AFQMC on cohesion (against r²SCAN+rVV10) run on MgB4 (magnesium tetraboride) (Pnma, #62) finished: auxiliary-field quantum Monte Carlo correction to the cohesive energy = -0.33 eV atom⁻¹
r²SCAN+rVV10 run on (01-15)-oriented Dy4Se3 surface (R-3m, #166) finished: surface energy per unit area = 0.86 J m-2
r2SCAN meta-GGA run on rock salt lanthanum antimonide finished: ΔHf = -1.53 eV atom⁻¹ [lab value: formation enthalpy -261.1 kJ/mol (300 K, direct-reaction isoperibol calorimetry)]
r2SCAN meta-GGA run on Mn2Fe7 (P-3m1, #164), Cl_i finished: binding energy of a single interstitial Cl atom = -2.48 eV, V(host + one Cl atom) − V(host) = 19.3 Å³, ΔM_tot of the cell on adding one Cl atom = 1.18 μB
r²SCAN+rVV10 run on La2InSi2 (Pbam, #55) finished: shear modulus μ = 41 GPa, modulus of elasticity = 102 GPa
PBEsol against the same mixture relaxed again run on Heusler MgPd2Sb, compare: mixture finished: E(compound) − E(competing-phase mixture) in PBEsol = 0.0 meV/atom
r2SCAN meta-GGA run on (113)-oriented MnFe4 surface (Fmmm, #69) finished: surface energy per unit area = 2.26 J m-2
r²SCAN+U run on CaMoO3 (Pnma, #62) finished: computed Eg (direct) = 1.29 eV, computed Eg (with SOC) = 1.23 eV
HSE06 hybrid DFT run on SrInReO6 (P-31c) finished: computed bandgap = 2.98 eV
r2SCAN meta-GGA run on Sr2ZnReO6 (I4/m) finished: net magnetic moment μ = 0.10 μB/atom
r²SCAN+rVV10 run on (010)-oriented La3N2 surface (C2/m, #12) finished: surface energy per unit area = 0.86 J m-2
r2SCAN meta-GGA run on (010)-oriented Lu8Y7MnO24 surface (C2/m, #12) finished: surface energy per unit area = 1.32 J m-2
r2SCAN meta-GGA run on MgB2O4 (magnesium metaborate) (P2_1/c, #14) finished: volume = 7.9 Å³ per atom
G0W0 from r²SCAN run on Bi2ZnO5 (Pbca, #61), start: r²SCAN finished: G0W0-corrected r2SCAN minimum direct band gap = 1.60 eV, lowest direct bandgap relative to the fundamental bandgap (one-shot GW from r2SCAN) = 0.00 eV
r2SCAN meta-GGA run on Heusler Co2NbGa finished: ρ = 8.96 g/cc, ΔE vs. competing phases = -117 meV/atom, cohesive energy of the solid = 5.03 eV atom⁻¹, electronic density of states at the Fermi level N(EF) = 0.20 per eV per atom
HSE06 hybrid DFT run on LiCaBi (Pnma, #62) finished: computed Eg (direct) = 1.04 eV